{"formula": "CsCl-type AgLi", "xc": "DFT-r2SCAN", "atomic volume [Å³ per atom]": 15.3, "experimental value": "volume 15.90 Å³/atom (diffraction)"}